Calculated properties

CaRuAl2 in P4/mmm, no. 123 by PBEsol → lowest optical phonon at the zone centre (negative if imaginary) 147.9 cm⁻¹
rhombohedral graphite (C) in R-3m, -2% uniaxial strain along [11-20] by r²SCAN+rVV10 → lowest optical phonon at the zone centre (negative if imaginary) 880.4 cm⁻¹
NbOCl2Br in C2/m, no. 12 by HSE06+D3(BJ) → lowest optical phonon at the zone centre (negative if imaginary) -163.9 cm⁻¹
Ta3Mo in Immm, no. 71, cell parameters taken from Zr3Mo by HSE06 → lowest optical phonon at the zone centre (negative if imaginary) 81.19 cm⁻¹
PdAlO2 in R-3m by HSE06 → lowest optical phonon at the zone centre (negative if imaginary) 184.9 cm⁻¹
Cu3Ga in Pm-3m, no. 221 by r2SCAN → lowest optical phonon at the zone centre (negative if imaginary) 156.5 cm⁻¹
Pb2MgSnTe4 in R3m, no. 160 by r2SCAN → lowest optical phonon at the zone centre (negative if imaginary) 34.08 cm⁻¹
CdBiO2Cl in P21/m, no. 11 by r²SCAN+D4 → lowest optical phonon at the zone centre (negative if imaginary) 70.45 cm⁻¹, mean electronic relative permittivity 4.428, long-wavelength refractive index (mean over directions) 2.104
SrTiO3 in P21/m, no. 11, -3% [001] uniaxial strain by PBEsol → lowest optical phonon at the zone centre (negative if imaginary) 62.99 cm⁻¹, mean electronic relative permittivity 3.631, long-wavelength refractive index (mean over directions) 1.905 [experiment: unstrained SrTiO3 (Pm-3m): electronic permittivity = 6.2 (square of refractive index), refractive index = 2.49 (average index, visible)]
AcCuSO6 in P312, no. 149 by r2SCAN → lowest optical phonon at the zone centre (negative if imaginary) 110.1 cm⁻¹
MgTa2O6 in C2/m, no. 12 by r2SCAN → lowest optical phonon at the zone centre (negative if imaginary) -105.3 cm⁻¹, mean electronic relative permittivity 3.855, long-wavelength refractive index (mean over directions) 1.964 [experiment: MgTa2O6 (P42/mnm): refractive index = 2.18 (along c, direct focusing in a polarizing microscope)]
CoIn2SnBi in P3m1, no. 156 by PET-OMat-S (machine-learned potential) → lowest optical phonon at the zone centre (negative if imaginary) 43.73 cm⁻¹
Li3TaSe2Te2 in Cmm2, no. 35 by r2SCAN → lowest optical phonon at the zone centre (negative if imaginary) 40.79 cm⁻¹, mean electronic relative permittivity 3.643, long-wavelength refractive index (mean over directions) 1.909
HgRhNiIn in F-43m, no. 216 by HSE06 → lowest optical phonon at the zone centre (negative if imaginary) 115.7 cm⁻¹
SrAg5 in F-43m, no. 216 by PBEsol → lowest optical phonon at the zone centre (negative if imaginary) 51.68 cm⁻¹
CdI2-type NiO2, sheared by +4.5% between the [11-20] and [0001] axes by LDA+U (remark: doubtful: it relaxed to a cell whose proportions differ from the given one's by over 8%) → lowest optical phonon at the zone centre (negative if imaginary) 549.6 cm⁻¹
Cd4Zn2Se5Te in P3m1, no. 156, under 1 GPa pressure by PBEsol → lowest optical phonon at the zone centre (negative if imaginary) 20.67 cm⁻¹
Cd4BeTe5 in R3m, no. 160 by MACE-MPA-0+D3(BJ) (machine-learned potential) → lowest optical phonon at the zone centre (negative if imaginary) 17.17 cm⁻¹
NbRh2Al3 in P4/mmm, +2% biaxial strain in the (001) plane, other dimensions held by PBEsol → lowest optical phonon at the zone centre (negative if imaginary) 106.8 cm⁻¹
La3LuS6 in P3m1, no. 156 by PBEsol → lowest optical phonon at the zone centre (negative if imaginary) 53.13 cm⁻¹, mean electronic relative permittivity 7.514, long-wavelength refractive index (mean over directions) 2.741, birefringence (extraordinary less ordinary index) -0.026
Cd2MnI5Cl in Cm, no. 8, +1.5% [100] uniaxial strain by rVV10 → lowest optical phonon at the zone centre (negative if imaginary) 31.24 cm⁻¹
CsCl-type AuMg, (001)-plane biaxial strain: +2.25% by HSE06 (remark: doubtful: the k-mesh, or the interpolation on it, may be too coarse) → lowest optical phonon at the zone centre (negative if imaginary) 182.9 cm⁻¹
VPd2Au in P4/mmm, no. 123, -0.75% [100] uniaxial strain by PBEsol → lowest optical phonon at the zone centre (negative if imaginary) 76.36 cm⁻¹
S in Cmme, no. 67 by PET-OMAD-S+D3(BJ) (machine-learned potential) → lowest optical phonon at the zone centre (negative if imaginary) 62.11 cm⁻¹